First-principles data

| Formula | Symmetry | Case | Method | Remark | Result | experimental value |
|---|---|---|---|---|---|---|
| LiNbS3 | R-3c | - | DFT-PBEsol | doubtful | electronic density of states near the Fermi level (within about 0.2 eV) 0.107 states/eV per atom | - |
| Si6Ge5Sn | P3m1 | - | rev-vdW-DF2 | doubtful: it includes the strain energy of another functional's geometry | formation enthalpy 0.1 eV atom⁻¹ | - |
| As | - | sheet, under an in-plane biaxial strain of -2% | DFT-PBEsol | - | valence band maximum below the vacuum level 4.0 eV | - |
| NiPS3 | C2/m | +3% biaxial strain in the (001) plane | PET-OMat-S+D3(BJ) (machine-learned potential) | - | volume per atom 19 Å³/atom | - |
| GeSSe | P21/m | - | r2SCAN+D3(BJ) | - | volume per atom 21 Å³/atom | - |
| Ge9Pb3Sn4 | P3m1 | - | PET-OMAD-S (machine-learned potential) | - | formation enthalpy 0.2 eV atom⁻¹ | - |
| Ge2PbS5Si | Cm | - | DFT-PBE | - | average first-shell bond length around the S site 2.343 Å | - |
| ordered Cd0.5Zn0.5SnO3 | R3 | +1% (0001) biaxial strain | PBE0@PBE | - | calculated band-gap energy 3.2 eV | - |
| Au3Bi2Ga3 | Pmm2 | - | DFT-PBEsol | - | electronic density of states near the Fermi level (within about 0.2 eV) 0.443 states/eV per atom | - |
| AsFeMn | P4/nmm | +1.5% (001) biaxial strain | PET-OMat-S (machine-learned potential) | - | volume per atom 14 Å³/atom | unstrained AsFeMn (P4/nmm): volume = 14.00 Å³/atom (diffraction) |
| BiIn | P4/mmm | - | SCAN | doubtful | Fermi velocity averaged over the Fermi surface 10.21 10⁵ m/s | - |
| Ag4AuCuSn2 | Amm2 | - | PET-OMat-S (machine-learned potential) | without LO-TO splitting | maximum zone-center phonon frequency (no LO-TO splitting) 143 cm⁻¹ | - |
| antifluorite Li2O | - | -2% (111) biaxial strain | DFT-PBE | - | ΔE vs. the undeformed cell 3.356 meV/atom; half-trace of the in-plane stress tensor (compression negative) -3.292 GPa | - |
| P3Sn | R-3m | ε_[0001] = +4.5%, uniaxial | DFT-r2SCAN | without LO-TO splitting | maximum zone-center phonon frequency (no LO-TO splitting) 421 cm⁻¹ | - |
| CoHoPdSn3 | Pbcm | - | DFT-PBE | - | formation enthalpy -0.5 eV atom⁻¹ | - |
| Co2NiPt | P4/mmm | - | DFT-PBEsol | doubtful: it includes the strain energy of another functional's geometry | formation enthalpy 0.0 eV atom⁻¹ | - |